First-principles data

When Li2LaS3 (P-3m1, No. 164) is calculated with GGA-PBEsol (remark: without LO-TO splitting), the highest optical phonon frequency at Γ is 269 1/cm.
We ran GGA-PBEsol on rock-salt BaSe (Fm-3m) (remark: without LO-TO splitting) and found that its highest optical phonon frequency at Γ is 107 1/cm. In the lab, BaSe (Fm-3m) shows a highest zone-centre phonon of 100 cm⁻¹ (infrared reflection TO mode).
When zircon ScVO4 (at 2 GPa) is calculated with r2SCAN meta-GGA (remark: without LO-TO splitting), the highest optical phonon frequency at Γ is 950 1/cm. In the lab, ScVO4 (I41/amd) at ambient pressure shows a highest zone-centre phonon of 914.2 cm⁻¹ (powder, Raman).
We ran HSE06 hybrid DFT on ScZrCoZn (P4mm, No. 99) (remark: without LO-TO splitting) and found that its highest optical phonon frequency at Γ is 235 1/cm.
When BiInS3 (Cmc21) is calculated with r²SCAN+D3(BJ) (remark: without LO-TO splitting), the highest optical phonon frequency at Γ is 338 1/cm.
When hexagonal Gd2O3 (P-3m1, No. 164) is calculated with HSE06 hybrid DFT (remark: without LO-TO splitting), the highest optical phonon frequency at Γ is 479 1/cm. Experimentally, Gd2O3 (Ia-3) has a highest zone-centre phonon of 569 cm⁻¹ (powder, Raman).
We ran HSE06 hybrid DFT on BaPtPb3 (I4mm, No. 107) (remark: without LO-TO splitting) and found that its highest optical phonon frequency at Γ is 130 1/cm.
When B1 HfC (+3% (111) biaxial strain) is calculated with WC (remark: without LO-TO splitting), the highest optical phonon frequency at Γ is 415 1/cm.